Computed values

## InGa3P3As (R3m)
DFT-HSE06 results
computed band gap: 1.12 eV

## Ba2Au5Ga (I4mm), (100) face, d_slab = 13.0 Å
DFT-HSE06 results
computed band gap: 0.00 eV

## BiSF (P63mc)
HISS results
computed band gap: 2.60 eV

## AlB2-type CrB2 (P6/mmm), (11-20) face, d_slab = 7.4 Å
DFT-PBEsol results
computed band gap: 0.00 eV
measured: bulk CrB2 (P6/mmm): band gap 0 eV (a metal, no gap)

## CsCdAs, (100)-oriented film, slab thickness of about 9 Å, surface indexed in the ordered cell
DFT-HSE06 results
computed band gap: 0.97 eV

## HfTi2Se (Cmcm), (110) surface, 9.9 Å film
DFT-HSE06 results
computed band gap: 0.00 eV

## Sc2GeO5 (I41/amd)
r2SCANh results
computed band gap: 4.20 eV

## Cd4Se3S (Amm2)
DFT-HSE06 results
computed band gap: 1.72 eV

## Ti3Se4 (C2/m)
HISS results
computed band gap: 0.00 eV
measured: band gap 0 eV (metallic, no gap)

## AcSCl (F-43m), (110) face, d_slab = 7.4 Å
HISS results
computed band gap: 4.23 eV

## SnAsSe3 (P63mc), nanosheet, 1L
HSE06+D3(BJ) results
computed band gap: 0.00 eV

## MoSi2, (101) film, about 12 Å thick, with Al for the outermost Si
DFT-r2SCAN results
computed band gap: 0.00 eV

## Sc3Ga2N5 (Immm)
rMS-RPBEl results
computed band gap: 1.14 eV

## TaNi3 (R-3m)
r2SCAN+rVV10 results
computed band gap: 0.00 eV

## Ag6InAl (R-3)
DFT-HSE06 results
computed band gap: 0.00 eV

## La2Zn3Ga2 (C2/m)
optB86b-vdW results
computed band gap: 0.00 eV

## LaPd2Au (Pmma), (001) face, d_slab = 20.5 Å
DFT-HSE06 results
computed band gap: 0.00 eV

## Ca2MnTaO6 (P21/m)
DFT-HSE06 results
computed band gap: 1.70 eV

## Sr2Au2Bi (Cmmm), (110) face, d_slab = 13.5 Å
mTASK results
computed band gap: 0.00 eV

## Ba2Se3 (P-1), (001) surface, 13.0 Å film
DFT-HSE06 results
computed band gap: 2.73 eV

## Nb4W3 (R-3m)
TASK results
computed band gap: 0.00 eV

## PtAg2Cu4 (R3m)
DFT-r2SCAN results
computed band gap: 0.00 eV

## Ba3Sr3Mg2 (Immm)
SG4 results
computed band gap: 0.00 eV

## HfP2O6F2 (P-3m1), sheet, 1 layer
HSE06+D3 results
computed band gap: 6.81 eV